- Ga2Al3As4Sb [R3m], (11-20) surface, 6.1 Å film: r2SCAN meta-GGA calculated minimum direct band gap 0.388 eV
- Na3As-type Li₃P(112̄0) surface, 4.2 Å thick film: SevenNet-l3i5+D3(BJ) (machine-learned potential) γ_surf 1.03 J/m^2
- Al₄Ni₃(001) surface [C2/m], 4.5 Å thick film: DFT-LDA γ_surf 1.81 J/m^2
- Ge₂Si [C2/m], neutral Ge on the Si site (Ge_{Si}), biaxially strained by +0.5% in the (001) plane ({311} in cubic notation), cell of 36 atoms, germanium-rich conditions: DFT (PBEsol) (remark: doubtful) formation energy E_f 0.05 eV
- Ti₃CN₂(010) surface [C2/c], 9.0 Å thick film: DFT (PBE) density of states within about 0.2 eV of the Fermi energy 0.451 states/eV per atom
- SnSi4C5 [I-4m2], N substituting for C (site 1 of 3), 1 in 25: DFT (PBE) (remark: doubtful) ΔE_sub -0.37 eV
- Bi₂Rb [Fd3̄m]: revPBE+D3(BJ) (remark: doubtful) density of states within about 0.4 eV of the Fermi energy 0.420 states/eV per atom
- ordered In₀.₄Ga₀.₂Al₀.₄As [R3m]: MACE-MPA-0 (machine-learned potential) formation enthalpy -0.33 eV per atom
- GeSiCSn [P3m1]: DFT (PBEsol) cell length a 3.705 Å, c-axis lattice parameter 6.173 Å, density ρ 5.237 g/cm^3, average nearest-neighbor distance 2.100 Å, shortest nearest-neighbor distance 1.906 Å
- ThGeSe [I4/mmm], Cl replacing Se (Cl_{Se}), 25% Cl doping: DFT (PBEsol) density of states within about 0.4 eV of the Fermi energy 0.311 states/eV per atom
- Ga4PAs3 [I-42m]: DFT (PBE) calculated largest E_g near the Fermi energy 0.493 eV, calculated E_gap (HOMO-LUMO) 0.493 eV; vs expt.: Ga4PAs3 (alloy, F-43m): band gap 1.72 eV (film, photoluminescence)
- chalcopyrite GaCuSe₂ [I4̄2d], Hg replacing Cu (Hg_{Cu}), 1 out of 8: SevenNet-l3i5 (machine-learned potential) ΔE_sub 0.57 eV
- AlScYN₃ [P1], Zr replacing Sc (Zr_{Sc}) (site 2 of 2), 1 out of 4: r2SCAN meta-GGA ΔE_sub 0.43 eV
- Na4H3F [Pm-3m]: DFT (PBEsol) polycrystalline longitudinal elastic wave velocity v_l 5.784 km/s, polycrystalline transverse sound velocity 3.556 km/s, Debye temperature Θ_D from the average sound velocity 493.3 K
- ordered Rb₀.₅K₀.₅CdCl₃ [P4/mmm]: MACE-MPA-0 (machine-learned potential) alloy formation enthalpy from the Pm3̄m parent compounds RbCdCl₃ and KCdCl₃ -0.242 meV per atom
- Bi₂Sb₄Te₉, free-standing 2D crystal: r2SCAN meta-GGA cell length a 4.326 Å, b 11.47 Å, thickness d from the bottommost to the topmost atom 7.477 Å
- AuCu3-type YIn3 [Pm-3m], neutral Y vacancy, 32-atom cell, In-rich: WC (remark: doubtful: it includes the strain energy of another functional's geometry) formation energy E_f 0.72 eV
- wurtzite CdS [P63mc], Mg substituting for Cd, 1 in 18: r2SCAN meta-GGA ΔE_sub -1.67 eV
- OsCa₂H₆(111) surface [Fm3̄m], 12.4 Å thick film: PBE0@PBE calculated band-gap energy 4.52 eV
- Ga₅InAs₆ [P3m1], Ge replacing Ga (Ge_{Ga}) (site 2 of 5), 1 out of 20: DFT (PBE) (remark: doubtful) net spin magnetisation per cell 0.333 μ_B, max. atomic spin moment m_s 0.033 μ_B
- rutile-type RuO₂, Cl replacing O (Cl_{O}), 12.5% Cl doping: DFT (PBEsol) cell length a 4.616 Å, c-axis lattice parameter 3.127 Å, average distance from the dopant site to its 3 nearest neighbors 2.245 Å, ΔV/V (per-atom volumes) 7.732 %
- zinc-blende InSb [F-43m]: DFT (PBEsol) cell length a 6.522 Å; vs expt.: a = 6.48 Å (cubic)
- TaSiC₂ [P3m1], neutral missing Si atom (v_{Si}) (site 1 of 3), vs. pure elements, 36 atoms/cell: PET-MAD-S 1.6 (machine-learned potential) formation energy E_f 3.75 eV
- zinc-blende BeSe, neutral missing Se atom (v_{Se}), supercell of 54 atoms: DFT (PBEsol) mean outward displacement of first-shell atoms from the defect site -0.167 Å, largest atomic shift in the host crystal 0.167 Å
- ordered Sn₀.₅Ge₀.₅Te₀.₇₅Se₀.₂₅ [Cm]: DFT (PBE) (remark: doubtful: the cell and its end members may not have kept one structure) alloy formation enthalpy from the Cm parent compounds SnGeTe₂ and SnGeSe₂ 3.876 meV per atom
- wolframite-type TaScO₄ [P2/c]: WC (remark: doubtful: it includes the strain energy of another functional's geometry) formation enthalpy -3.38 eV per atom
- SnFeMn₂ [Ama2]: DFT (PBE) net magnetization 1.37 μB/atom; vs expt.: SnFeMn2 (alloy, P63/mmc): saturation moment per atom 1.045 μB (5 K, neutron powder diffraction)
- α-HfNBr, free-standing 2D crystal, number of layers: 1: PBE+D3(BJ) energy of cleavage 0.26 J/m^2
- Li3N [P6/mmm]: DFT (PBEsol) (remark: doubtful) ε_s 11.1; vs expt.: static permittivity 6 (along c, infrared reflectivity)
- MnP-type NiSi(001) surface, 5.6 Å thick film: DFT (PBE) γ_surf 1.79 J/m^2
- ordered In₀.₇₅Ga₀.₂₅P [P4̄3m], neutral missing Ga atom (v_{Ga}), vs. pure elements, 32 atoms/cell: DFT (PBEsol) formation energy E_f 4.45 eV
- PdCoFe₂(110) surface [P4/mmm], 7.6 Å thick film: revPBE (remark: doubtful) spin polarization around the Fermi energy -56.27 %